First-principles data

Within HSE06@PBE, zinc-blende ZnTe is found to have a calculated smallest direct gap of 2.254 eV. As measured, it has a band gap of 2.26 eV (bulk).
Within HSE06@PBE, Ga3InP4 (I-42m, No. 121) (on the lattice of InGa3As4) is found to have a calculated smallest direct gap of 1.250 eV.
Within GW (G₀W₀@PBE), GaN2Sc (P3m1, No. 156) (on the lattice of ScInN2) is found to have a calculated smallest direct gap of 1.968 eV.
Within GW (G₀W₀@PBE), zinc-blende indium(III) phosphide (F-43m, No. 216) (at 2 GPa) is found to have a calculated smallest direct gap of 1.381 eV. In experiments on InP (sphalerite, F-43m) at ambient pressure, the band gap is 1.35 eV (at Γ).
Within PBE0@PBE, rosiaite-type strontium metaantimonate is found to have a calculated smallest direct gap of 5.673 eV.
zinc-blende ZnS (F-43m, No. 216) was studied in GW (G₀W₀@PBE), where its calculated smallest direct gap equals 3.387 eV. In the lab, it shows a band gap of 3.8 eV (zincblende, direct).
YTlS2 (R-3m) was studied in PBEsol, where its calculated smallest direct gap equals 2.317 eV.
O3-NaO2Rh (R-3m, No. 166) was studied in PBE, where its calculated smallest direct gap equals 1.246 eV. Measurements on it find a band gap of 1.8 eV (298 K, UV-vis diffuse reflectance).
Within HSE06@PBE, NaTaN2 (R-3m) is found to have a calculated smallest direct gap of 3.150 eV.
Within HSE06, wurtzite aluminium nitride (P6_3mc, No. 186) (+2% biaxial strain in the (0001) plane) is found to have a calculated smallest direct gap of 5.055 eV. In experiments on unstrained AlN (wurtzite, P63mc), the band gap is 6.2 eV (300 K, direct).
Within MS2, cubic BaF2 (Fm-3m) (-1.5% uniaxial strain along [110]) is found to have a calculated smallest direct gap of 7.300 eV. Measurements on unstrained BaF2 (fluorite, Fm-3m) find a smallest direct gap of 11.0 eV (single crystal, Γ15-Γ1 interband transition, above exciton peak, reflection spectra).
silver indium oxide (P6_3/mmc, No. 194) (on the lattice of AgGaO2) was studied in r2SCAN0, where its calculated smallest direct gap equals 4.307 eV. As measured, unstrained AgInO2 (3-layer polytype, R-3m) has a smallest direct gap of 3.0 eV (powder, diffuse reflectance).
GaN2Y (P-4m2, No. 115) (-0.75% biaxial strain in the (110) plane) was studied in PBEsol, where its calculated smallest direct gap equals 1.762 eV.
Within PBE, wurtzite GeSi is found to have a calculated smallest direct gap of 0.475 eV.
Within HSE06@PBE, cubic barium tin oxide (at 10 GPa) is found to have a calculated smallest direct gap of 3.794 eV. Measurements on BaSnO3 (cubic perovskite, Pm-3m) at ambient pressure find a smallest direct gap of 3.1 eV (single crystal, optical transmission).
Pb3Se2Te (P-3m1, No. 164) was studied in HSE06, where its calculated smallest direct gap equals 0.839 eV.
Within revPBE, AlBaHSi (P3m1, No. 156) is found to have a calculated smallest direct gap of 1.227 eV.
boron nitride (F-43m, No. 216) (-3% uniaxial strain along [110], other dimensions held) was studied in GW (G₀W₀@PBE), where its calculated smallest direct gap equals 10.60 eV. When BN (hexagonal (layered), P63/mmc) is measured, the smallest direct gap is 6.42 eV (film, 300 K, photocurrent excitation spectroscopy).
barium hydride iodide (P4/nmm, No. 129) was studied in PBE, where its calculated smallest direct gap equals 2.825 eV.
Within GW (G₀W₀@PBE), CdS2Zn (P-4m2, No. 115) is found to have a calculated smallest direct gap of 2.389 eV.
Within PBE, Al3NP2 (Imm2, No. 44) (on the lattice of Ga3NP2) is found to have a calculated smallest direct gap of 0.437 eV.
Within GW (G₀W₀@PBE), TiNiSi (F-43m) (at 15 GPa) is found to have a calculated smallest direct gap of 2.133 eV.
Cd2MgS3 (Imm2, No. 44) was studied in HSE06@PBE, where its calculated smallest direct gap equals 2.728 eV.
Within PBEsol, MgSe2Zn (P-4m2, No. 115) is found to have a calculated smallest direct gap of 1.745 eV.